Calculated properties

Crystal, Symmetry, Functional, Result, lab value
ZnPb₃Se₄, Pm-3m, r²SCAN, density 7.658 g/cc; average distance from each atom to its closest neighbor 3.007 Å; cell parameter a 6.013 Å; mean bond length at the Pb site for 6-fold coordination 3.007 Å; mean bond length at the Zn site for 6-fold coordination 3.007 Å, -
Hf2Ni2SiGe3, Pm, PBEsol, density 9.858 g/cc; average distance from each atom to its closest neighbor 2.388 Å; mean bond length at the Si site for 3-fold coordination 2.293 Å; mean bond length at the Ge site for 3-fold coordination 2.350 Å, -
MgZn₅STe₃Se₂, Pm, HSE06, density 4.926 g/cc; average distance from each atom to its closest neighbor 2.505 Å; cell parameter a 7.255 Å; lattice parameter b 4.180 Å; c-axis length 10.27 Å; conventional-cell β 90.42 deg, -
Mg₂Pd₂Ag₃Au₉, C2, r²SCAN, density 14.35 g/cc; conventional-cell β 90.15 deg; mean bond length at the Au site for 12-fold coordination 2.906 Å; mean bond length at the Ag site for 12-fold coordination 2.890 Å, -
ordered SnTe₀.₆₂₅S₀.₃₇₅, Cm, r2SCAN+rVV10, density 5.846 g/cc; average distance from each atom to its closest neighbor 2.746 Å; cell parameter a 9.475 Å; lattice parameter b 8.509 Å; c-axis length 11.87 Å; conventional-cell β 90.25 deg, -
CsK3Hf4Te8, R3m, r²SCAN, density 6.421 g/cc; average distance from each atom to its closest neighbor 3.070 Å; cell parameter a 8.294 Å; c-axis length 25.85 Å; mean bond length at the K site for 6-fold coordination 3.536 Å; mean bond length at the Cs site for 6-fold coordination 3.598 Å, -
ordered Mg₀.₁₂₅Hg₀.₁₂₅Zn₀.₇₅S₀.₅Se₀.₅, Fmm2, HSE06, density 4.883 g/cc; average distance from each atom to its closest neighbor 2.421 Å; cell parameter a 7.950 Å; lattice parameter b 7.983 Å; c-axis length 22.75 Å; mean bond length at the Hg site for 4-fold coordination 2.596 Å, -
Hf₂Ag₅Au₃, Amm2, r²SCAN, density 13.59 g/cc; average distance from each atom to its closest neighbor 2.848 Å; cell parameter a 5.000 Å; lattice parameter b 4.998 Å; c-axis length 14.55 Å; mean bond length at the Au site for 10-fold coordination 2.893 Å, -
CaHfBr₆, Pmma, r2SCAN+D3(BJ), density 5.329 g/cc; average distance from each atom to its closest neighbor 2.807 Å; cell parameter a 8.954 Å; lattice parameter b 3.785 Å; c-axis length 12.84 Å; mean bond length at the Hf site for 8-fold coordination 2.802 Å, -
Sr₃YAu₄Al₄, Pm, r²SCAN, density 7.554 g/cc; average distance from each atom to its closest neighbor 2.826 Å; cell parameter a 7.575 Å; lattice parameter b 4.627 Å; c-axis length 7.825 Å; conventional-cell β 90.51 deg, -
Mn3Fe5Co, Imm2, PBEsol, density 8.635 g/cc; average distance from each atom to its closest neighbor 2.402 Å; cell parameter a 2.769 Å; lattice parameter b 8.332 Å; c-axis length 8.385 Å; mean bond length at the Fe site for 8-fold coordination 2.408 Å, -
KTaO₃ (potassium tantalate), Pm-3m, PBEsol, density 7.006 g/cc; average distance from each atom to its closest neighbor 2.160 Å; cell parameter a 3.990 Å; mean bond length at the K site for 6-fold coordination 2.821 Å, "density = 7.015 g/cm³ (cubic, single crystal), a = 3.989 Å (cubic perovskite)"
BaCaIrZn₆, P3m1, r²SCAN, density 7.084 g/cc; average distance from each atom to its closest neighbor 2.709 Å; cell parameter a 5.991 Å; c-axis length 5.746 Å; mean bond length at the Ca site for 18-fold coordination 3.395 Å; mean bond length at the Ba site for 18-fold coordination 3.436 Å, -
ordered Zn₀.₁₂₅Cd₀.₈₇₅S, Cm, PBEsol, density 4.783 g/cc; average distance from each atom to its closest neighbor 2.472 Å; cell parameter a 27.62 Å; lattice parameter b 4.075 Å; c-axis length 7.075 Å; conventional-cell β 104.8 deg, -
Ti₃NbIr₄Co₄, Imm2, r²SCAN, density 13.00 g/cc; average distance from each atom to its closest neighbor 2.474 Å; cell parameter a 4.155 Å; lattice parameter b 10.61 Å; c-axis length 7.195 Å; mean bond length at the Nb site for 11-fold coordination 2.642 Å, -
ordered AuRhGeSe₂.₅S₁.₅, Cm, HSE06, density 7.272 g/cc; average distance from each atom to its closest neighbor 2.410 Å; cell parameter a 12.62 Å; lattice parameter b 7.371 Å; c-axis length 7.428 Å; conventional-cell β 125.2 deg, -